Computed values

Within HSE06 hybrid DFT, CuBiOTe in P4/nmm (uniaxial strain ε = -1.5% along [100]) is found to have a volume of 19.3 Å³/atom.
Within DFT (PBEsol), BaSrMgAs2 in Cmc21 is found to have a volume of 29.6 Å³/atom.
Experiment gives CaO (Fm-3m) a volume of 13.92 Å³/atom (298 K, diffraction). rock-salt calcium oxide was studied in B3LYP, where its volume equals 14.2 Å³/atom.
Ga2AlP2Sb in P3m1 (pressurized to 6 GPa) was studied in DFT (PBEsol), where its volume equals 21.3 Å³/atom.
Mg2Zn3O5 in I-4m2 (pressurized to 3 GPa) was studied in DFT (PBEsol), where its volume equals 11.6 Å³/atom.
Within rVV10, PtS2O8 in C2/m is found to have a volume of 13.3 Å³/atom.
Sc4AsSe3 in Cmmm (ε_biax = +3% in the (001) plane) was studied in DFT-LDA, where its volume equals 20.0 Å³/atom.
Na2Mg2SbP in P4/nmm (superlattice period 2 + 2) was studied in optB88-vdW, where its volume equals 24.6 Å³/atom.
Within r2SCAN meta-GGA, Ag3NbS2TeSe in Cm (+1% biaxial strain in the (001) plane) is found to have a volume of 29.7 Å³/atom.
KNaAl2Po3Te in C2 was studied in DFT-LDA, where its volume equals 30.5 Å³/atom.
MgHfPd2 in Cmmm was studied in SOGGA, where its volume equals 16.9 Å³/atom.
Within DFT (PBEsol), NaCuC2 in P4/mmm (-2% biaxial strain in the (110) plane) is found to have a volume of 16.4 Å³/atom.
Within DFT-LDA, Pb3ZnS2Se2 in R3m is found to have a volume of 23.4 Å³/atom.
Within r2SCAN meta-GGA, Mg4ZnCdO6 in C2/m is found to have a volume of 10.0 Å³/atom.
Within MS-B86bl, BaAu2Ga in R-3m is found to have a volume of 25.8 Å³/atom.
CaAgZnSi2 in I-4m2 (ε_biax = +3% in the (001) plane) was studied in HSEsol, where its volume equals 18.9 Å³/atom.
Within r2SCAN meta-GGA, CaNiMnGe2 in I-4m2 is found to have a volume of 17.4 Å³/atom.
Within optB88-vdW, β-indium monoselenide is found to have a volume of 31.0 Å³/atom.
ZnCd2S3 in Cmc21 was studied in PET-OMAD-S+D3(BJ) (machine-learned potential), where its volume equals 22.1 Å³/atom.
Within PET-OMat-S (machine-learned potential), Mg3ZnO4 in P3m1 (+0.75% biaxial strain in the (0001) plane) is found to have a volume of 12.4 Å³/atom.
Within r2SCAN meta-GGA, trinickel silicide in Pm-3m is found to have a volume of 10.4 Å³/atom.
Experiment gives CdO (Fm-3m) at ambient pressure a volume of 12.95 Å³/atom (diffraction). zinc-blende cadmium oxide (pressurized to 12 GPa) was studied in SCAN, where its volume equals 14.8 Å³/atom.
Within TPSS, Rb2ClBr in P4/mmm is found to have a volume of 41.2 Å³/atom.
Within r2SCAN meta-GGA, Ba2Sc2P2O in I4/mmm is found to have a volume of 27.8 Å³/atom.